Simulation summary

Compound; Space group; Functional; Result; observed
HfVF6; #225; SevenNet-l3i5 (machine-learned potential); atomic volume 17 Å³ per atom; volume = 16.25 Å³/atom (diffraction)
BaSrZn2SiGe; #156; PET-MAD-S 1.6 (machine-learned potential); bulk modulus B_0 50 GPa; -